Simulation summary

Compound, Symmetry, Case, Method, Remark, Average volume per atom [Å³/atom], observed
CdZnS2, P3m1, +1% biaxial strain in the (0001) plane, PET-MAD-S 1.6 (machine-learned potential), -, 22.7, -
Fe2Se3O9, P63/m, +3% uniaxial strain along [0001], CHGNet 0.3.0 (machine-learned potential), not the ground state, 15.8, "unstrained Fe2Se3O9 (P63/m): volume 14.04 Å³/atom (293 K, diffraction)"
MoTe2, No. 205, -, PBE, -, 25.8, MoTe2 (P63/mmc): volume 24.96 Å³/atom (diffraction)
InGa5Sb6, No. 146, -, SevenNet-0 (machine-learned potential), -, 31.1, -